Calculated properties

compound	space group	system	functional	remark	result	observed
B-ditantalum pentoxide	C2/c, monoclinic	-	HISS	-	calculated max. energy gap near EF 5.557 eV; calculated E_LUMO − E_HOMO 5.557 eV	Ta2O5 (Amm2): band gap = 4.0 eV (powder, diffuse reflectance)
Y2C3N6	C2/m, monoclinic	Ge substituting for C (site 1 of 2), 1 in 9	HSE06	-	calculated max. energy gap near EF 3.765 eV; calculated E_LUMO − E_HOMO 3.765 eV	-
Ni2Mn3O8	C2/m, monoclinic	-	HISS	-	calculated max. energy gap near EF 3.765 eV; calculated E_LUMO − E_HOMO 3.765 eV; largest on-site spin moment 2.726 μ_B	-
MgCN2	R-3m	Er substituting for Mg, 1 in 16	HSE06	doubtful: the k-points may have missed a band edge, or a crossing of bands	calculated max. energy gap near EF 4.845 eV; calculated E_LUMO − E_HOMO 0.846 eV	-
La2OSe2	Ibam	-	r2SCANh	-	calculated max. energy gap near EF 1.565 eV; calculated E_LUMO − E_HOMO 1.565 eV	-
ordered Ge0.5Si2.5N4	I-4, tetragonal	neutral N vacancy defect (next to 3 Si), 28-atom cell	DD-r2SCANH	doubtful	calculated max. energy gap near EF 2.033 eV	-
germanium disulphide	Pc, monoclinic	Si substituting for Ge (site 5 of 6), 1 in 12	HSE06	-	calculated max. energy gap near EF 3.566 eV; calculated E_LUMO − E_HOMO 3.566 eV	undoped GeS2 (amorphous): optical gap = 3.2 eV (298 K, approximate)
ordered Cd0.5Zn0.5Se0.875Te0.125	Pm, monoclinic	-	GAM	-	calculated max. energy gap near EF 0.765 eV; calculated E_LUMO − E_HOMO 0.765 eV	-
ordered Mg0.5Cd0.5I2	R-3m, rhombohedral	In substituting for Cd, 1 in 4	N12	doubtful: the moment doesn't fit the electron count, so bands are partly filled on this k-mesh	calculated max. energy gap near EF 1.019 eV; calculated E_LUMO − E_HOMO 0.000 eV	-
Hg3PI3	Pm	Zn substituting for Hg (2-fold site), 1 in 12	HSE06	-	calculated max. energy gap near EF 1.735 eV; calculated E_LUMO − E_HOMO 1.735 eV	-
BaYBSe4	P2_1/m, monoclinic	-	r2SCANh	-	calculated max. energy gap near EF 2.268 eV; calculated E_LUMO − E_HOMO 2.268 eV	-
K3Ni2F7	I4/mmm, tetragonal	-	DD-r2SCANH	not the ground state	calculated max. energy gap near EF 9.646 eV; calculated E_LUMO − E_HOMO 9.646 eV; largest on-site spin moment 1.859 μ_B	-